Calculated properties

Calculations on the (101̄0) Sc₃Zn₄Si₂ surface (P6̄2m) (16.7 Å film) with r2SCAN+D3(BJ)-ATM yield an average DOS within approximately ±0.2 eV of the Fermi level of 0.343 states/eV per atom. With LDA, we obtain for the (100) surface of Y2IrNi (P21/m) (15.6 Å film) a work function φ of 2.44 eV. Calculations on the (110) TiNbSi₄ surface (F222) (4.1 Å film) with PBEsol yield a mean NN distance of 2.491 Å, a film thickness (nucleus to nucleus) of 2.280 Å and a smallest interatomic separation of 2.450 Å. With rev-vdW-DF2, we obtain for a two-dimensional structure of Hf₂S₃Te (Pm) (1 layer) a ΔH_f of -1.48 eV atom⁻¹. Calculations on MgLaCuZn (F4̄3m) with PET-MAD-S 1.6 (machine-learned potential) (remark: without LO-TO splitting) yield a highest phonon wavenumber at q = 0 (without LO–TO splitting) of 181 cm⁻¹. With HSE06, we obtain for the (100) TiIn₂ surface (Cmmm) (4.2 Å film) a work function φ of 3.90 eV. Calculations on a Va(Hf) (q = 0) center (site 1 of 3) in Hf₅TiC₂N₄ (P3̄m1) (36-atom cell) with HSE06 yield an average DOS within approximately ±0.4 eV of the Fermi level of 0.173 states/eV per atom. Calculations on the (10-10) surface of Sr3P2 (P-3m1) (17.6 Å film) with mBEEF yield a CBM depth below vacuum of 3.36 eV. Calculations on a Gd(Ti) center (6-fold site) in Ti₃C₂Si MAX phase (1 in 24) with PBEsol yield a unit-cell edge length a of 3.069 Å, a length of lattice vector c of 17.69 Å, an average bond length at the dopant site (6 nearest neighbors) of 2.312 Å and a change in average atomic volume of 2.375 %. With optB88-vdW, we obtain for the (0001) Pd₃AuSb₈ surface (R3̄) (3.8 Å film) an average DOS within approximately ±0.2 eV of the Fermi level of 0.400 states/eV per atom. Calculations on the (100) NbVN₂ surface (Imm2) (4.3 Å film) with r2SCAN yield a work function φ of 3.85 eV. With HISS, we obtain for an As(Sb) center in TiPd₂Sb (P4/mmm) (1 in 8) an average DOS within approximately ±0.4 eV of the Fermi level of 0.391 states/eV per atom. Calculations on a Va(B) (q = 0) center (3-fold site) in Ti₂NbB₄ (Immm) (35-atom cell) with N12 yield an average DOS within approximately ±0.4 eV of the Fermi level of 0.409 states/eV per atom. With r2SCAN+rVV10, we obtain for a Hf(Sc) center in Sc₂RuBi (P4/mmm) (1 in 16) (remark: doubtful: it includes the strain energy of another functional's geometry) an energy of substitution of 0.51 eV. With r2SCAN+SOC, we obtain for B substituting for N in Hf3Zn3N (Fd-3m) (1 in 4) (remark: doubtful: it includes the strain energy of another functional's geometry) an energy of substitution of 2.73 eV. With r2SCAN+rVV10, we obtain for the (010) PtPdSi₂ surface (P2₁/m) (7.1 Å film) an average DOS within approximately ±0.2 eV of the Fermi level of 0.337 states/eV per atom. Calculations on the (110) YSc₂Cu surface (Cmcm) (8.5 Å film) with mBEEF yield a work function φ of 3.38 eV. Calculations on CuPd₅In₂SnSb (Pm) with MACE-MPA-0 (machine-learned potential) yield a Debye temperature Θ_D from the average sound velocity of 201.3 K. Calculations on Br substituting for S (site 3 of 3) in CdHg2S3 (Cc) (1 in 18) with r2SCAN yield an energy of substitution of -0.02 eV. Calculations on the (110) surface of SnSi3C2Ge2 (Fmm2) (4.9 Å film) with HSE06 yield a CBM depth below vacuum of 3.91 eV. When undoped AgInO2 (3-layer polytype, R-3m) is measured, the band gap is 2.1 eV (powder, diffuse reflectance). Calculations on a Te(In) center in 3R-silver indium oxide (1 in 7) with r2SCAN+rVV10 yield a calculated max. energy gap near E_F of 1.403 eV and a calculated occupied-unoccupied gap of 0.000 eV. With r2SCAN, we obtain for the (010) CoPt₂Ni₃ surface (Cm) (7.9 Å film) a surface energy σ of 2.22 J m⁻². Calculations on the (100) surface of Cs2IrCl4Br2 (I4/mmm) (7.4 Å film) with HSE06 (remark: doubtful: the cells may be in different spin or electronic states, so their differences needn't come from the stated change) yield a calculated band gap of 1.28 eV. With rMS-RPBEl, we obtain for a Mgᵢ (q = 0) center in MgCu₆Si₂ (P4/mmm) (36-atom cell, from the pure elements) (remark: doubtful: it includes the strain energy of another functional's geometry) an E_f of 0.48 eV. Calculations on the (001) Y₃Se₂S₂ surface (C2/m) (13.6 Å film) with PBEsol yield a work function φ of 4.02 eV. Calculations on a neutral F interstitial in Rb2KPdF6 (I4/m) (30-atom cell, from the pure elements) with PBEsol yield an E_f of -1.27 eV. Calculations on Pb substituting for Ga (site 2 of 2) in In2GeGa2Te5 (Cm) (1 in 6) with r2SCAN yield an energy of substitution of -0.36 eV. With PBEsol, we obtain for the (110) Ti₄VFe₅ surface (P4/mmm) (8.2 Å film) a net magnetic moment μ of 0.00 μB/atom. Calculations on V3S4 (C2/m) with PBEsol+SOC yield a net magnetic moment μ of 0.28 μB/atom. Calculations on a Mg(Zn) (q = 0) center in Mg₂Cu₃Zn (P6₃/mmc) (36-atom cell) with r2SCAN yield an average DOS within approximately ±0.4 eV of the Fermi level of 0.327 states/eV per atom. Calculations on SnPtGe (F4̄3m) with AM05 yield an average DOS within approximately ±0.4 eV of the Fermi level of 0.387 states/eV per atom. With r2SCAN, we obtain for Ga substituting for B in CaNi4B (P6/mmm) (1 in 6) a unit-cell edge length a of 5.013 Å, a length of lattice vector c of 6.908 Å, an average bond length at the dopant site (6 nearest neighbors) of 2.265 Å and a change in average atomic volume of 2.705 %.